DFT results

Crystal	Symmetry	System	experiment	Functional	Remark	Result
Ge2BiInS5	P3m1	-	-	r2SCAN+rVV10	-	elastic constant C44 16.31 GPa; Poisson's ratio (Hill average) 0.319
WC-type tantalum nitride	-	-	-	PET-OMat-S (machine-learned potential)	-	elastic constant C44 182.0 GPa; Poisson's ratio (Hill average) 0.237; longitudinal speed of sound in a polycrystal 6.536 km/s; transverse speed of sound in a polycrystal 3.838 km/s; elastic Debye temperature 570.2 K
strontium chromium molybdenum oxide Sr<sub>2</sub>CrMoO<sub>8</sub>	I-4m2	-	-	MACE-MPA-0 (machine-learned potential)	-	elastic constant C44 18.28 GPa; Poisson's ratio (Hill average) 0.349; longitudinal speed of sound in a polycrystal 4.627 km/s; transverse speed of sound in a polycrystal 2.229 km/s; elastic Debye temperature 290.5 K
Ru-Ir-Cu-Pt compound RuIrCuPt	P4mm	-	-	SevenNet-l3i5 (machine-learned potential)	-	elastic constant C44 72.95 GPa; Poisson's ratio (Hill average) 0.340; longitudinal speed of sound in a polycrystal 4.163 km/s; transverse speed of sound in a polycrystal 2.049 km/s; elastic Debye temperature 283.0 K
Ge<sub>3</sub>S<sub>2</sub>Se	P-3m1	-	-	AM05	-	elastic constant C44 69.24 GPa; Poisson's ratio (Hill average) 0.200; longitudinal speed of sound in a polycrystal 5.153 km/s; transverse speed of sound in a polycrystal 3.157 km/s; elastic Debye temperature 379.4 K
Hf3Zr2N5	R-3m	-	-	PET-MAD-S 1.6 (machine-learned potential)	-	elastic constant C44 174.1 GPa; Poisson's ratio (Hill average) 0.251; longitudinal speed of sound in a polycrystal 5.967 km/s; transverse speed of sound in a polycrystal 3.439 km/s; elastic Debye temperature 498.8 K
ordered CuCrP<sub>0.5</sub>As<sub>0.5</sub>	P4mm	-	-	PET-OMat-S (machine-learned potential)	-	elastic constant C44 42.90 GPa; Poisson's ratio (Hill average) 0.284; longitudinal speed of sound in a polycrystal 5.116 km/s; transverse speed of sound in a polycrystal 2.811 km/s; elastic Debye temperature 395.2 K
InGaAlP3	P3m1	-	-	GFN1-xTB (tight binding)	-	elastic constant C44 28.94 GPa; Poisson's ratio (Hill average) 0.300; Vickers hardness (empirical estimate) 4.918 GPa; longitudinal speed of sound in a polycrystal 5.608 km/s; transverse speed of sound in a polycrystal 2.995 km/s; elastic Debye temperature 349.2 K
rock-salt ZrN	Fm-3m	-	C44 138 GPa (rock salt), Poisson's ratio 0.25, Debye temperature 515 K (calorimetric, heat capacity)	rSCAN	-	elastic constant C44 126.7 GPa; Poisson's ratio (Hill average) 0.250; longitudinal speed of sound in a polycrystal 8.119 km/s; transverse speed of sound in a polycrystal 4.689 km/s; elastic Debye temperature 676.6 K
lutetium indium gallium oxide LuIn<sub>2</sub>GaO<sub>6</sub>	R3	-	-	DFT-PBE	-	elastic constant C44 57.78 GPa
CaHgF3	R3c	-	-	PET-MAD-S 1.6 (machine-learned potential)	-	elastic constant C44 23.66 GPa
ordered HgSe<sub>0.5</sub>Te<sub>0.5</sub>	P-4m2	-	-	DFT-PBE	doubtful	elastic constant C44 16.76 GPa; Poisson's ratio (Hill average) 0.361; longitudinal speed of sound in a polycrystal 2.685 km/s; transverse speed of sound in a polycrystal 1.250 km/s; elastic Debye temperature 129.6 K
MoCo2Al	P4/mmm	-	-	SevenNet-0 (machine-learned potential)	-	elastic constant C44 39.40 GPa; Poisson's ratio (Hill average) 0.368; longitudinal speed of sound in a polycrystal 4.867 km/s; transverse speed of sound in a polycrystal 2.222 km/s; elastic Debye temperature 323.1 K
rubidium lanthanum zirconium sulfide RbLaZr<sub>2</sub>S<sub>6</sub>	P4/mmm	-	-	SevenNet-l3i5 (machine-learned potential)	-	elastic constant C44 20.36 GPa; Poisson's ratio (Hill average) 0.323; longitudinal speed of sound in a polycrystal 5.423 km/s; transverse speed of sound in a polycrystal 2.772 km/s; elastic Debye temperature 315.5 K
TiSiC2	P3m1	-	-	PET-OMAD-S (machine-learned potential)	-	elastic constant C44 43.62 GPa; Poisson's ratio (Hill average) 0.315; longitudinal speed of sound in a polycrystal 8.888 km/s; transverse speed of sound in a polycrystal 4.617 km/s; elastic Debye temperature 679.4 K
lithium vanadium oxide LiVO<sub>2</sub>	P4/mmm	-	-	CHGNet 0.3.0 (machine-learned potential)	not the ground state	elastic constant C44 58.79 GPa; Poisson's ratio (Hill average) 0.376
wurtzite mercury telluride	-	Cmc2₁ starting structure	HgTe (F-43m): Poisson's ratio 0.35 (290 K, Hill average from single-crystal stiffnesses), longitudinal speed of sound 2.76 km/s (298 K), Debye temperature 141.5 K	Stillinger-Weber (force field)	-	elastic constant C44 13.02 GPa; energy relative to the wurtzite structure 0.00 meV/atom; Poisson's ratio (Hill average) 0.347; longitudinal speed of sound in a polycrystal 2.759 km/s; transverse speed of sound in a polycrystal 1.336 km/s; elastic Debye temperature 138.4 K
KLaNBr	R3m	-	-	PET-OMat-S+D3(BJ) (machine-learned potential)	-	elastic constant C44 18.39 GPa; Poisson's ratio (Hill average) 0.300; longitudinal speed of sound in a polycrystal 4.009 km/s; transverse speed of sound in a polycrystal 2.144 km/s; elastic Debye temperature 244.1 K
rock-salt tantalum carbide	Fm-3m	-	C44 190 GPa (B1, single crystal, neutron data), Poisson's ratio 0.24 (experiment of Brown et al. 1966), Debye temperature 459 K (NaCl type, 298 K, diffraction, X-ray Debye-Waller factors)	DFT-PBEsol	-	elastic constant C44 182.7 GPa; Poisson's ratio (Hill average) 0.227; longitudinal speed of sound in a polycrystal 6.693 km/s; transverse speed of sound in a polycrystal 3.977 km/s; elastic Debye temperature 590.1 K
ordered NiGe<sub>0.4</sub>Si<sub>0.6</sub>	P4/mmm	-	-	SevenNet-0 (machine-learned potential)	doubtful: it relaxed to a cell whose proportions differ from the given one's by over 8%	elastic constant C44 4.05 GPa
Nb<sub>3</sub>GeO<sub>8</sub>	P4/mmm	-	-	DFT-r2SCAN	-	elastic constant C44 26.52 GPa; Poisson's ratio (Hill average) 0.317
Fe3Co2Pd	P4/mmm	-	-	PET-OMat-S (machine-learned potential)	-	elastic constant C44 99.88 GPa
ordered Hf<sub>0.4</sub>Zr<sub>0.6</sub>N	I4/mmm	-	-	MACE-MPA-0 (machine-learned potential)	-	elastic constant C44 102.3 GPa; Poisson's ratio (Hill average) 0.292; longitudinal speed of sound in a polycrystal 6.663 km/s; transverse speed of sound in a polycrystal 3.612 km/s; elastic Debye temperature 524.0 K
Ti-Ag-Cu compound Ti<sub>2</sub>AgCu	P4mm	-	-	EAM (force field)	doubtful: it relaxed to a cell whose proportions differ from the given one's by over 8%	elastic constant C44 68.47 GPa; Poisson's ratio (Hill average) 0.366; longitudinal speed of sound in a polycrystal 4.469 km/s; transverse speed of sound in a polycrystal 2.052 km/s; elastic Debye temperature 270.8 K
ordered InP<sub>0.5</sub>As<sub>0.5</sub>	P-4m2	-	-	GFN1-xTB (tight binding)	-	elastic constant C44 23.29 GPa; Poisson's ratio (Hill average) 0.360; Vickers hardness (empirical estimate) 2.815 GPa; longitudinal speed of sound in a polycrystal 4.086 km/s; transverse speed of sound in a polycrystal 1.910 km/s; elastic Debye temperature 212.7 K
TiBiFe2O6	R3	-	-	SevenNet-0 (machine-learned potential)	not the ground state	elastic constant C44 30.08 GPa
Al5P3As2	R3m	-	-	PET-OMat-S (machine-learned potential)	-	elastic constant C44 38.32 GPa
gold niobium selenide Au<sub>3</sub>NbSe<sub>4</sub>	P-43m	-	-	DFT-r2SCAN	-	elastic constant C44 13.50 GPa
mercury cadmium telluride Hg<sub>2</sub>CdTe<sub>3</sub>	P3m1	using the Hg<sub>2</sub>ZnTe<sub>3</sub> cell parameters	-	DFT-PBEsol	doubtful: the k-mesh, or the interpolation on it, may be too coarse	elastic constant C44 9.32 GPa; Poisson's ratio (Hill average) 0.415; longitudinal speed of sound in a polycrystal 3.038 km/s; transverse speed of sound in a polycrystal 1.155 km/s; elastic Debye temperature 122.5 K
Sc3In2N5	R-3m	-	-	MACE-MPA-0+D3(BJ) (machine-learned potential)	-	elastic constant C44 101.7 GPa; Poisson's ratio (Hill average) 0.245; longitudinal speed of sound in a polycrystal 7.535 km/s; transverse speed of sound in a polycrystal 4.381 km/s; elastic Debye temperature 636.9 K
ordered Al<sub>0.5</sub>Ga<sub>0.5</sub>Sb<sub>0.625</sub>As<sub>0.375</sub>	P3m1	-	-	PET-OMat-S (machine-learned potential)	-	elastic constant C44 25.49 GPa; Poisson's ratio (Hill average) 0.248; Vickers hardness (empirical estimate) 4.579 GPa; longitudinal speed of sound in a polycrystal 4.443 km/s; transverse speed of sound in a polycrystal 2.572 km/s; elastic Debye temperature 281.1 K
ordered Ta<sub>0.6</sub>Nb<sub>0.4</sub>C	R-3m	-	-	PET-OMat-S (machine-learned potential)	-	elastic constant C44 203.6 GPa